Computed values

[r²SCAN] CaTi2O5 [P-1, no. 2], in the CaGe2O5 lattice: electron band mass = 1.31 m_e
[PBEsol] AgHgAl2O4 [P-6m2], on the lattice of AgAuAl2O4: density of states N(E) averaged over approximately EF ± 0.2 eV = 0.384 states/eV per atom
[r²SCAN] InB3NP3 [Pm, no. 6], pressure: 6 GPa (remark: doubtful): n(589 nm) = 2.978, extinction coefficient k at 589 nm = 1.470
[WC] NbRh2Fe [P4/mmm, no. 123]: net magnetization = 0.77 μB per atom
[r2SCAN+SOC] Hf2Te [C2/m], +3% biaxial strain in the (001) plane: density of states N(E) averaged over approximately EF ± 0.4 eV = 0.669 states/eV per atom
[PBEsol] LiNbO3-type zinc metatitanate [R3c, no. 161], +3.6% [0001] uniaxial strain, lateral dimensions fixed: strain energy Es = 9.176 meV/atom, uniaxial stress σ (positive in tension) = 8.512 GPa
[PBEsol] TiCo3B2 [P6/mmm] (remark: without LO-TO splitting): top zone-centre optical mode = 750 cm-1
[evGW0@r2SCAN] Ca2SnO4 (calcium orthostannate) [I4/mmm, no. 139]: computed energy band gap = 5.16 eV; vs observed: Ca2SnO4 (Pbam): band gap = 5.05 eV
[HSE06+D3] α-mercury sulfide: computed energy band gap = 2.58 eV; vs observed: band gap = 2.0 eV (red form)
[HSE06+D3] C8H12Cl4N4O2V2 [P-1, no. 2], pressure: 1 GPa: cell volume per atom = 12.3 Å³/atom; vs observed: C8H12Cl4N4O2V2 (P-1) at ambient pressure: volume = 13.76 Å³/atom (120 K, diffraction)
[Stillinger-Weber (force field)] 4H-ZnS [P63mc], +1% biaxial strain in the (11-20) plane, other dimensions held: strain energy Es = 1.963 meV/atom, ⟨σ∥⟩ (tension positive) = 1.541 GPa
[MS0] SrO [P63/mmc]: strong-absorption edge at α = 10 × 10⁴ cm⁻¹ = 4.379 eV, R at 589 nm = 10.49 %, n(589 nm) = 1.958, extinction coefficient k at 589 nm = 0.000, n(193 nm) = 1.849, extinction coefficient k at 193 nm = 1.018; vs observed: SrO (Fm-3m): refractive index = 1.87 (at 589.3 nm, 293 K)
[rVV10] C6Al2Cl10N2S4 [P-1, no. 2], pressure: 4.5 GPa: electron band mass = 1.59 m_e
[LAK] In3Se2 [R-3m, no. 166]: density of states N(E) averaged over approximately EF ± 0.2 eV = 0.225 states/eV per atom
[mBJ] B7NP6 [I-4m2, no. 119], under biaxial strain of +3% in the (001) plane, other dimensions fixed: computed energy band gap = 1.49 eV
[PBEsol] NbPt2 [Fd-3m, no. 227]: cell volume per atom = 16.2 Å³/atom; vs observed: NbPt2 (Immm): volume = 15.60 Å³/atom (diffraction)